{"formula": "MnFe₃Si₄", "sg": "R3", "case": "point defect Ga_Si (next to 6 Fe, 1 Mn and 6 Si), substitution level 1/16", "xc": "GGA-PBEsol", "lattice constant a [Å]": 6.253, "c-axis lattice parameter [Å]": 7.708, "avg. dopant–NN distance (13 neighbors) [Å]": 2.572, "relative change in volume per atom [%]": 0.888}
{"formula": "PdAu₂", "sg": "R-3m", "xc": "r2SCAN-L", "remark": "doubtful: it includes the strain energy of another functional's geometry", "E_f [eV atom⁻¹]": -0.05}
{"formula": "La₄NiGa₃", "sg": "Pmm2", "case": "point defect Zr_La (9-fold site), substitution level 1/16", "xc": "r2SCAN+SOC", "remark": "doubtful: it includes the strain energy of another functional's geometry", "energy of substitution [eV]": 0.58}
{"formula": "Ti5Pd", "sg": "P4/mmm", "case": "(110) surface, 8.2 Å film", "xc": "GGA-PBEsol", "electronic DOS in a window of about ±0.2 eV centered on the Fermi energy [states/eV per atom]": 1.265}
{"formula": "zinc monoxide", "sg": "I4/m", "xc": "HSE", "cell volume per atom [A^3/atom]": 14.3, "measured": "ZnO (P63mc): volume = 11.90 Å³/atom (298 K, diffraction)"}
{"formula": "Pt8In", "sg": "I4/mmm", "xc": "MACE-MPA-0 (machine-learned potential)", "lowest zone-centre optic mode frequency (negative when imaginary) [cm-1]": 77.16}
{"formula": "MgNb₂Rh₃", "sg": "P4/mmm", "case": "(101)-oriented surface, 11.2 Å thick layer", "xc": "HSE", "electron work function [eV]": 3.98}
{"formula": "InGa3Al6As6Sb4", "sg": "C2", "xc": "HSE", "cell volume per atom [A^3/atom]": 25.9}
{"formula": "La₂Rh₂Au", "sg": "P4/mbm", "xc": "SevenNet-l3i5 (machine-learned potential)", "cell volume per atom [A^3/atom]": 22.8}
{"formula": "Ge₂Si₃C₃", "sg": "Pm", "case": "point defect In_Ge (site 2 of 2), substitution level 1/8", "xc": "HSE", "energy of substitution [eV]": -0.26}
{"formula": "MgZn₄S₃Te₂", "sg": "R3m", "xc": "r²SCAN", "lattice constant a [Å]": 4.043, "c-axis lattice parameter [Å]": 50.41}
{"formula": "Nb4SnC2S", "sg": "P-6m2", "case": "neutral Sn vacancy, 32-atom cell, from the pure elements", "xc": "r²SCAN", "remark": "doubtful", "defect formation energy [eV]": 1.55}